Simulation summary

Formula  Space group  Case  experimental value  Functional  Remark  Result
ZnBa2N2  I4/mmm  -2% equibiaxial strain in (100)  -  LDA  -  lowest q = 0 optical phonon frequency ν_opt (minus sign if imaginary) 58.78 1/cm
W2Nb2S7Se  Pm  uniaxially strained by -3.6% along [100]  -  GFN1-xTB (tight binding)  -  computed band gap 0.00 eV
AuInO2  P4/mmm  -  -  r²SCAN+D3(BJ)  -  V/N 14.7 Å³/atom
TaVO5  Pmn21  +0.8% biaxial strain in the (010) plane  -  WC  -  computed band gap 1.53 eV
hafnium zirconate  P-4m2  -  -  r2SCAN  -  lowest q = 0 optical phonon frequency ν_opt (minus sign if imaginary) 78.25 1/cm; orientationally averaged electronic relative permittivity εr,∞ 4.902; directionally averaged long-wavelength refractive index 2.214; birefringence Δn (ne − no) -0.120
Mg3CdO4  Pm-3m  -  -  PBEsol  -  computed direct band gap 3.014 eV
Al2SeS  -  sheet  -  PBE0@PBE  doubtful  ionisation energy 6.92 eV
CoAgCaAs2  I-4m2  -0.5% equibiaxial strain in (001)  -  optB88-vdW  -  D(E) averaged from about 0.4 eV below to about 0.4 eV above EF 0.730 states/eV per atom; maximum local spin moment 1.179 μB
NiCoSi4  P4/mmm  -  -  PBE  -  D(E) averaged from about 0.2 eV below to about 0.2 eV above EF 0.182 states/eV per atom
HfZrSr2O6  Amm2  -  -  MACE-MPA-0 (machine-learned potential)  -  V/N 14.6 Å³/atom
Zn2Na2SiSe  P4mm  -  -  LDA  doubtful: it includes the strain energy of another functional's geometry  formation energy -0.33 eV/atom
Li3FeAs2O8  C2/c  -  -  r2SCAN  -  maximum local spin moment 4.160 μB
LiNaC2  C2/c  +1.5% equibiaxial strain in (001)  -  PBE  -  longest Li–X distance (X = first-shell neighbor) 2.395 angstrom; relative change in the (001) interplanar spacing -1.341 %
Al2PtCo  P4/mmm  -  -  LDA (VWN)  -  net magnetic moment μ 0.16 Bohr magnetons per atom
PtNi3Si4  Pm  -1% biaxial strain in the (100) plane  -  PET-OMat-S (machine-learned potential)  -  V/N 12.9 Å³/atom
TiZrBa2O6  P4mm  -1.5% equibiaxial strain in (001)  -  PET-MAD-S 1.6 (machine-learned potential)  -  energy difference ΔE with respect to the unstrained lattice 6.384 meV atom⁻¹; average in-plane normal stress (+ tensile, − compressive) -4.981 GPa
Sn2Ge3Pb3  P3m1  -  -  MACE-MPA-0 (machine-learned potential)  -  polycrystalline shear modulus in the Voigt-Reuss-Hill approximation 5.20 GPa; Young's modulus (Voigt–Reuss–Hill average) 14.80 GPa; C11 41.99 GPa; C12 26.88 GPa; C13 28.16 GPa; C33 35.26 GPa
In5NSb4  R3m  -  -  PW91  -  V/N 32.7 Å³/atom
manganese aluminium boride MAB phase  Cmmm  -  -  WC  -  net magnetic moment μ 0.14 Bohr magnetons per atom
FeV5Mg3  C2  -  -  PBE  -  V/N 15.9 Å³/atom
WSSe  P-3m1  -2% equibiaxial strain in (0001)  -  PBE+D3(BJ)  -  V/N 18.0 Å³/atom
SiGe2N4  P21/m  +6.75% shear strain between [001] and [010]  -  MS2  -  harmonic average of the effective mass of holes over crystal directions 1.308 m0
VCl2  C2/m  -  -  PET-OMat-S+D3(BJ) (machine-learned potential)  doubtful: it relaxed to a cell whose proportions differ from the given one's by over 8%  V/N 20.8 Å³/atom
ε-hafnium(II) hydride  I4/mmm  -  formation enthalpy = -132.7 kJ/mol  r2SCAN  -  formation energy -0.53 eV/atom
AlInN2  P-4m2  -  -  MACE-MPA-0 (machine-learned potential)  -  formation energy -0.65 eV/atom
cubic perovskite rubidium trifluorozincate  -  under +2.25% shear between [110] and [001]  -  SevenNet-0 (machine-learned potential)  -  energy difference ΔE with respect to the unstrained lattice 0.766 meV atom⁻¹; shear stress component 0.742 GPa
chalcopyrite magnesium silicon nitride  -  P = 7.5 GPa  MgSiN2 (Pna21) at ambient pressure: band gap = 5.6 eV (X-ray emission and absorption)  HSE06@PBE  -  computed band gap 4.82 eV
alpha-germanium(IV) nitride  -  -  -  PBEsol  doubtful  harmonic average of the effective mass of holes over crystal directions 1.364 m0
Sn6C5Ge  P3m1  P = 4 GPa  -  PBEsol  -  D(E) averaged from about 0.4 eV below to about 0.4 eV above EF 0.157 states/eV per atom
In6Se7  P21/m  at 0.5 GPa  In6Se7 (P21) at ambient pressure: volume = 25.55 Å³/atom (diffraction)  PET-OMat-S (machine-learned potential)  -  V/N 26.8 Å³/atom
Nb2LiKO6  R3m  R3m site ordering, fraction of unlike pairs = 20%  -  PBE  -  V/N 15.1 Å³/atom
OsSb2  Pnnm  -  band gap = 0.2 eV  PBEsol  -  computed band gap 0.31 eV